Task: estimate the GW (G₀W₀@PBE) result for Al2Ga2P3As in Amm2.
Answer: calculated band-gap energy 1.99 eV

Q: What does DFT (LDA) give for BAlAsSb in P3m1, trigonal?
A: The calculated band-gap energy is 0.00 eV.

Task: estimate the HSE06@PBE result for double perovskite Sr₂AlTaO₆.
Answer: calculated band-gap energy 5.44 eV

Q: What does MS2 give for an ultrathin sheet of In₂TeS?
A: The calculated band-gap energy is 1.85 eV.

Q: What does PBE+D3(BJ) give for an ultrathin sheet of Sn₂S₃Se in Cm, monoclinic (1 ML)?
A: The calculated band-gap energy is 1.07 eV.

Task: estimate the DFT-PBEsol result for AlIn₃Sb₄ in P-43m, cubic (remark: doubtful: the gap is so narrow that the bands may be crossed or inverted).
Answer: calculated band-gap energy 0.10 eV

Q: What does DFT (LDA) give for a (110) thin film of RuFe (thickness ~8 Å, Os replacing the outermost Ru atoms)?
A: The calculated band-gap energy is 0.00 eV.

Task: estimate the DFT-PBE result for BaSrCoMnO5 in Pmmm.
Answer: calculated band-gap energy 0.00 eV

Task: estimate the WC result for Hf2TiGeO8 in Pmmm.
Answer: calculated band-gap energy 1.57 eV

Task: estimate the GW (G₀W₀@PBE) result for NaSi2N3 in Cmc21.
Answer: calculated band-gap energy 6.09 eV

Task: estimate the DFT-HSE06 result for a (110)-oriented surface of B1 NaBr (8.5 Å slab).
Answer: calculated band-gap energy 4.82 eV
In experiments on bulk NaBr (Fm-3m), the band gap is 7.1 eV.

Q: What does AM05 give for a (001) thin film of TiSi (thickness ~10 Å, Sn replacing the outermost Si atoms)?
A: The calculated band-gap energy is 0.00 eV.